Q: What does PET-OMAD-S (machine-learned potential) give for CdHgZn2Te4 (P-42m)?
A: The formation energy per atom is -0.32 eV per atom.

Task: estimate the r2SCAN+SOC result for cubic V6InSb (Pm-3).
Answer: mean atomic volume 14.9 Å³ per atom

Q: What does DD-r2SCANH give for triclinic RbLi2InBr5Cl (P1) (at a pressure of 4 GPa)?
A: The calculated smallest valence-to-conduction band gap at the same k-point is 5.899 eV.

Q: What does DFT (PBEsol) give for TiMnRhGe (F-43m) (remark: without LO-TO splitting)?
A: The maximum zone-center phonon frequency (no LO-TO splitting) is 261 cm⁻¹.

Q: What does DFT-LDA give for monoclinic Be2SnGeP2As2 (C2)?
A: The hole effective mass (harmonic mean over directions) is 0.191 mₑ, the modulus of rigidity (Hill average) is 53.12 GPa, the Hill-averaged Young's modulus is 130.7 GPa, the maximum zone-centre vibrational frequency of the computational cell is 597.0 cm⁻¹, the VRH Poisson's ratio is 0.230 and the longitudinal sound velocity vl (polycrystalline) is 5.776 km s⁻¹.

Q: What does DFT (PBEsol) give for Ba3Sc4O9 (R-3) (remark: without LO-TO splitting)?
A: The maximum zone-center phonon frequency (no LO-TO splitting) is 717 cm⁻¹.

Task: estimate the MACE-MPA-0 (machine-learned potential) result for tetragonal CsNa4CuO2Se (P4/mmm).
Answer: B0 34 GPa

Q: What does DFT (PBEsol) give for thortveitite-type scandium disilicate (at a pressure of 3 GPa)?
A: The mean atomic volume is 11.3 Å³ per atom.
Experiment gives Sc2Si2O7 (C2/m) at ambient pressure a volume of 11.47 Å³/atom (diffraction).

Task: estimate the BEEF-vdW result for LaInF6 (Fm-3m).
Answer: formation energy per atom -3.43 eV per atom

Q: What does DFT (PBEsol) give for tetragonal Ti2Ru3IrAl2 (P4/mmm) (remark: without LO-TO splitting)?
A: The maximum zone-center phonon frequency (no LO-TO splitting) is 415 cm⁻¹.

Q: What does HSE06+D3(BJ) give for rhombohedral LaH2I (R-3m) (shear strain of +3% between the [11-20] and [1-100] directions)?
A: The calculated smallest valence-to-conduction band gap at the same k-point is 3.346 eV, the strain-induced change in total energy is 2.260 meV per atom and the σ_shear is 1.235 GPa.

Task: estimate the hybrid DFT (HSE06) result for cubic Ba2IrZnO6 (Fm-3m) (at a pressure of 3 GPa) (remark: not the ground state).
Answer: calculated bandgap 1.53 eV

Task: estimate the TPSSh result for monoclinic KTl2TaO4 (Cm).
Answer: calculated bandgap 3.79 eV

Task: estimate the rMS-RPBEl result for Ag2ZnPbSe4 (I-4).
Answer: mean atomic volume 27.7 Å³ per atom

Task: estimate the PET-OMat-S (machine-learned potential) result for BaSr2CaO4 (Cmmm) (-2.4% biaxial strain in the (001) plane, other dimensions held).
Answer: strain-induced change in total energy 13.72 meV per atom and mean biaxial stress (tension positive) -5.381 GPa

Q: What does DFT (r2SCAN) give for orthorhombic Mg2ZnCdPt2O8 (Imm2)?
A: The hole effective mass (harmonic mean over directions) is 1.831 mₑ, the maximum zone-centre vibrational frequency of the computational cell is 685.2 cm⁻¹ and the mixing energy relative to MgZnPtO4 and MgCdPtO4 in the Imma structure is 12.65 meV per atom.

Task: estimate the r2SCAN+D3(BJ)-ATM result for monoclinic Cs2OsO2F4 (C2/m).
Answer: static dielectric constant 7.1

Q: What does DFT-LDA give for hexagonal BaHOBr (P6_3mc)?
A: The formation energy per atom is -2.27 eV per atom.

Task: estimate the DFT (PBEsol) result for Ta2Co (I4/mcm).
Answer: mean atomic volume 15.1 Å³ per atom
Experimentally, Ta2Co (I4/mcm) has a volume of 15.49 Å³/atom (diffraction).

Task: estimate the hybrid DFT (HSE06) result for tetragonal NbPd2Al (P4/mmm) (remark: without LO-TO splitting).
Answer: maximum zone-center phonon frequency (no LO-TO splitting) 307 cm⁻¹

Task: estimate the optB88-vdW result for CsAgAsCl6 (C2).
Answer: mean atomic volume 32.8 Å³ per atom

Task: estimate the hybrid DFT (HSE06) result for tetragonal RuAl7 (P4/mmm).
Answer: formation energy per atom -0.22 eV per atom

Q: What does DFT (r2SCAN) give for tetragonal HfZrN2O (I4mm) (remark: doubtful)?
A: The conduction-band effective mass is 0.36 mₑ.

Q: What does MN12-SX give for HgTe (F-43m) (-3% biaxial strain in the (001) plane)?
A: The calculated bandgap is 0.00 eV.
Experiment gives unstrained HgTe (F-43m) a band gap of 0.0 eV (300 K).

Q: What does DFT (PBEsol) give for Mg6Te5S (P31m)?
A: The conduction-band effective mass is 0.19 mₑ.

Q: What does BEEF-vdW give for orthorhombic Rb2TlKH4 (Cmmm)?
A: The B0 is 13 GPa.

Task: estimate the DFT-LDA result for palladium (Pd).
Answer: mean atomic volume 14.1 Å³ per atom
In experiments on Pd (Fm-3m), the volume is 14.75 Å³/atom (diffraction).

Q: What does WC give for orthorhombic Zr2Ag3Ge (Pmm2)?
A: The formation energy per atom is -0.24 eV per atom.

Q: What does SevenNet-0+D3(BJ) (machine-learned potential) give for trigonal ordered SnS1.5Te0.5 (P-3m1)?
A: The lowest Γ-point phonon frequency excluding acoustic modes (imaginary reported as negative) is 45.96 cm⁻¹.

Task: estimate the PET-OMAD-S (machine-learned potential) result for titanium dioxide-II.
Answer: mean κ_lat (T = 300 K) 6.456 W/m·K and isotopically pure lattice thermal conductivity κ_pure at 300 K, averaged over x, y and z 6.479 W/m·K
In the lab, TiO2 (phase not stated) shows a thermal conductivity of 8.4 W/(m K) (ceramic, 300 K, 2% porosity).

Task: estimate the RS-DDH result for trigonal ordered Mg0.25Cd0.75Te (P3m1).
Answer: calculated bandgap 1.91 eV

Q: What does PET-MAD-S 1.6 (machine-learned potential) give for monoclinic YSc4InN6 (Pm)?
A: The formation energy per atom is -1.78 eV per atom.